Compound & Symmetry & System & Method & Remark & Result & experiment \\
\hline
CaLuMn4Si4 & P4/mmm & - & PBEsol+DMFT at 600 K with a fixed double counting, paramagnetic & - & DMFT-calculated electronic gap of the paramagnet 0.0 eV; largest instantaneous local magnetic moment along one axis from DMFT 2.98 μ_B; long-time local moment from DMFT 2.53 μ_B & - \\
BaV8O16 & P-1 & - & PBEsol+DMFT at 600 K, paramagnetic & - & largest instantaneous local magnetic moment along one axis from DMFT 2.18 μ_B; largest long-time local moment (z component, paramagnetic DMFT) 1.93 μ_B; paramagnetic bandgap E_g calculated with DMFT 0.37 eV & - \\
Gd2PtGe2 & No. 12 & - & r²SCAN & the magnetic order is undecided & maximum on-site magnetic moment 7.24 μ_B; magnetization 0.00 T; magnitude of the spin polarization at the Fermi level 0.00 %; ferromagnetic stabilization energy relative to the lowest competing magnetic order -3 meV per magnetic atom & - \\
Y13Co2 & No. 12 & - & r²SCAN & - & bulk modulus 42 GPa & - \\
Mn4Co5Ga & No. 123 & - & r²SCAN & - & maximum on-site magnetic moment 3.15 μ_B; magnetization 0.00 T; magnitude of the spin polarization at the Fermi level 0.00 %; ferromagnetic stabilization energy relative to the lowest competing magnetic order -6.1 meV per magnetic atom & - \\
D022 TaNi3 & - & - & a learned potential, quasi-harmonic to first order, on a structure that the potential relaxed and DFT didn't & - & α_c (300 K, MLIP) 12.4 ppm/K & - \\
Ba2Ta5O9 & P4/mmm & (101) surface & r²SCAN & - & surface energy σ 1.6 J/m² & - \\
CaGaAs & No. 62 & - & r²SCAN & - & ρ_calc 4.38 g cm⁻³; decomposition energy (negative if stable) 22 meV atom⁻¹; cohesive energy (E_coh) 3.53 eV/atom; electronic density of states at the Fermi level N(E_F) 0.08 per eV per atom & - \\
K4CdAs2 & R-3m & - & DD-RSH-CAM with spin-orbit coupling & - & calculated energy band gap 1.9 eV & - \\
Nb6Sn5 & Immm & (101) surface & r²SCAN & - & surface energy σ 1.5 J/m² & - \\
Rb2TeSe4 & C2/m & - & diffusion Monte Carlo on cohesion (with LDA's fixed nodes, against r2SCAN+rVV10) & - & change in cohesive energy on going from DFT to diffusion QMC -0.12 eV/atom & - \\
Fe2Be & I4/mcm & (001) surface & r²SCAN & - & surface energy σ 2.8 J/m² & - \\
MgO2 (magnesium peroxide) & No. 205 & - & r²SCAN & - & rigidity modulus 94 GPa; E-modulus 230 GPa & - \\
BaMg2N2 & No. 164 & - & r2SCAN+rVV10 & - & calculated energy band gap 1.3 eV & - \\
Ag2HgSiTe4 & I-4 & - & r²SCAN & - & net magnetization 0.0 μ_B/atom & - \\
(111) L12 TaCo3 surface & - & - & r²SCAN & - & surface energy σ 2.6 J/m² & - \\
Fe2Co2Al7 & No. 166 & - & r²SCAN & - & bulk modulus 109 GPa & - \\
SrBiO3 & No. 14 & - & r²SCAN & - & mean atomic volume 15 Å3/atom & volume = 15.38 Å³/atom (diffraction) \\
kusachiite (copper bismuth oxide) & - & - & r2SCAN+U+rVV10 & - & bulk modulus 67 GPa & - \\
PoO2 & Fm-3m & - & r²SCAN & - & ρ_calc 9.87 g cm⁻³; decomposition energy (negative if stable) 73 meV atom⁻¹; cohesive energy (E_coh) 3.63 eV/atom & density = 8.9 g/cm³ (cubic, 298 K) \\
(001) Fe3Pd13 surface & No. 38 & - & r²SCAN & - & surface energy σ 1.8 J/m² & - \\
CeThN2 & No. 166 & - & r²SCAN & - & rigidity modulus 84 GPa; E-modulus 210 GPa & - \\
(110) Hf5Te4 surface & No. 87 & - & r²SCAN & - & work function 3.5 eV & - \\
(012) MoIrSi surface & No. 62 & - & r²SCAN & - & work function 4.6 eV & - \\
BaCa2MgSi2O8 & P-3 & gap: HSE06, wavelength: 193, thickness: 500 & an independent-particle absorption spectrum (r2SCAN, shifted to HSE06's gap) & - & calculated absorption onset relative to the band gap 0.17 eV; refractive index at a wavelength of 193 nm 2.01; refractive-index anisotropy at 193 nm 0.039 & - \\
Nb4CoPt3 & No. 25 & - & r²SCAN & - & maximum on-site magnetic moment 1.57 μ_B; magnetization 0.06 T; magnitude of the spin polarization at the Fermi level 2 %; ferromagnetic stabilization energy relative to the lowest competing magnetic order -45 meV per magnetic atom & - \\
elpasolite K2LiAlF6 & - & - & r²SCAN & - & rigidity modulus 32 GPa; E-modulus 80 GPa & - \\
K2MoF5 & No. 15 & - & r2SCAN+U & - & formation energy from the elements -3.0 eV/atom & - \\
YCo2Si & Pnma & - & r²SCAN & - & ρ_calc 6.36 g cm⁻³; decomposition energy (negative if stable) 139 meV atom⁻¹; cohesive energy (E_coh) 4.96 eV/atom; electronic density of states at the Fermi level N(E_F) 0.56 per eV per atom & - \\
Na3MoO4 & No. 31 & - & r2SCAN+U & the magnetic order is undecided & maximum on-site magnetic moment 0.44 μ_B; magnetization 0.09 T; ferromagnetic stabilization energy relative to the lowest competing magnetic order 0.0 meV per magnetic atom & - \\
SbSiSe & No. 12 & - & r2SCAN+rVV10 & - & mean atomic volume 28 Å3/atom & - \\
MgSn2O5 & No. 63 & - & G0W0 with the Bethe-Salpeter equation (from r2SCAN) & estimated for the indirect exciton, with the direct one at 4.22 eV & calculated optical bandgap at the G0W0/BSE level 4.06 eV & - \\